DFT results

With DFT (LDA), we obtain for rhombohedral Fe2BiScO6 (R3, #146) an atomic volume of 10.6 Å³/atom.

With MACE-MPA-0 (machine-learned potential), we obtain for tetragonal niobium phosphide (NbP) (I41md, #109) (+1% (001) biaxial strain, out-of-plane dimension fixed) (remark: without LO-TO splitting) a highest phonon wavenumber at q = 0 (without LO–TO splitting) of 269 cm-1. Experimentally, unstrained NbP (non-centrosymmetric body-centred tetragonal (NbAs type), I41md) has a highest zone-centre phonon of 389.2 cm⁻¹ (single crystal, 300 K, polarized micro-Raman).

Calculations on anatase titanium dioxide (+1.6% (100) biaxial strain, out-of-plane dimension fixed) with DFT (r2SCAN) yield a hole eff. mass (directional harmonic avg.) of 1.510 mₑ, a strain-induced change in total energy of 7.107 meV per atom and a mean in-plane stress (negative in compression) of 6.473 GPa. When unstrained TiO2 (anatase, I41/amd) is measured, the hole mass is 0.8 m_e (298 K).

With rigid-ion Morse (force field), we obtain for a sheet of NiO (-0.8% uniaxial strain in its plane, at right angles to a shortest lattice vector) a strain-induced change in total energy of 0.971 meV per atom and a uniaxial stress (tension positive) of -0.973 N/m.

Calculations on WMoS4 (P-6m2) (+4.5% biaxial strain in the (0001) plane) with PBE+D3(BJ) yield an atomic volume of 18.7 Å³/atom.

With DFT-PBE, we obtain for a 2D sheet of MoReO6 (using the WMoO6 cell parameters) an average distance from each atom to its closest neighbor of 1.813 Å, a thickness t measured between outermost atomic centres of 6.345 Å and an average distance from the Re site to its 5 nearest neighbors of 1.879 Å.

Calculations on rock-salt AgBr (Fm-3m) (-0.5% biaxial strain in the (111) plane) with PW91 (remark: without LO-TO splitting) yield a highest phonon wavenumber at q = 0 (without LO–TO splitting) of 74 cm-1. Experiment gives unstrained AgBr (Fm-3m) a highest zone-centre phonon of 85 cm⁻¹ (25 K, far-infrared reflection).

Calculations on monoclinic GaB3N2P2 (Cm, #8) with HSE06@PBE yield a calculated direct band gap of 1.306 eV.